Calculated properties

WC run on platinum (Pt) [Fm-3m, cubic] finished: bulk modulus B = 288 GPa; vs expt.: bulk modulus = 278.3 GPa (298 K, isothermal)
MACE-MPA-0+D3(BJ) (machine-learned potential) run on Al5As4Sb [R3m, rhombohedral] finished: bulk modulus B = 83 GPa
PET-OMat-S (machine-learned potential) run on lutetium dihydride (LuH2) [Fm-3m, cubic], using the LaH2 cell parameters finished: bulk modulus B = 19 GPa
PET-MAD-S 1.6 (machine-learned potential) run on GaAlP2 [P3m1, trigonal] finished: bulk modulus B = 81 GPa
DFT (PBE) run on In2AsSb [P3m1, trigonal] finished: bulk modulus B = 41 GPa
MACE-MPA-0 (machine-learned potential) run on Ba2LaNbO6 [Fm-3m, cubic], using the Ba2LuNbO6 cell parameters finished: bulk modulus B = 202 GPa
DFT (PBE) run on rock-salt zinc oxide [Fm-3m, cubic] finished: bulk modulus B = 163 GPa; vs expt.: bulk modulus = 191 GPa (powder, 300 K, X-ray P-V-T Birch-Murnaghan fit)
DFT (PBEsol) run on BiSb [Fm-3m] finished: bulk modulus B = 58 GPa
GFN1-xTB (tight binding) run on wurtzite SiGe [P63mc] finished: bulk modulus B = 76 GPa
MACE-MPA-0 (machine-learned potential) run on zinc metasilicate (ZnSiO3) [C2/m, monoclinic] finished: bulk modulus B = 162 GPa; vs expt.: ZnSiO3 (clinopyroxene P21/c): bulk modulus = 68 GPa (high-pressure phase)
PET-OMat-S (machine-learned potential) run on TaV3O8 [Cmmm, orthorhombic] finished: bulk modulus B = 221 GPa
SevenNet-l3i5 (machine-learned potential) run on Mg2SnPCl3 [P4/mmm, tetragonal] finished: bulk modulus B = 62 GPa
DFT (LDA) run on diamond (carbon) finished: bulk modulus B = 463 GPa; vs expt.: bulk modulus = 441.8 GPa (diamond, single crystal, ultrasonic measurement)
PW91 run on Ni3Si [Pm-3m] finished: bulk modulus B = 210 GPa
PET-OMat-S (machine-learned potential) run on Hg4S2SeTe [P1, triclinic], P1-ordered, unlike-pair fraction 58% finished: bulk modulus B = 42 GPa
MACE-MPA-0 (machine-learned potential) run on Pd4Au3Ag [C2/m, monoclinic] finished: bulk modulus B = 139 GPa
PET-OMat-S+D3(BJ) (machine-learned potential) run on HfTiS4 [P3m1, trigonal] finished: bulk modulus B = 41 GPa
DFT (PBEsol) run on Mg2Pb [Fm-3m] finished: bulk modulus B = 39 GPa; vs expt.: bulk modulus = 38.6 GPa (Voigt average from measured stiffnesses)
SevenNet-l3i5 (machine-learned potential) run on CdSnAl4O8 [C2/m, monoclinic] finished: bulk modulus B = 167 GPa
PW91 run on GaAlPSb [Pmm2] finished: bulk modulus B = 62 GPa
PET-OMat-S (machine-learned potential) run on Ti2CoSi [F-43m, cubic] finished: bulk modulus B = 154 GPa
DFT (PBEsol) run on rock-salt HfN [Fm-3m] finished: bulk modulus B = 292 GPa; vs expt.: bulk modulus = 260 GPa
GFN1-xTB (tight binding) run on Ga2Al3P4As [R3m] finished: bulk modulus B = 66 GPa
PET-OMat-S (machine-learned potential) run on Zn2HgTe3 [Imm2, orthorhombic] finished: bulk modulus B = 39 GPa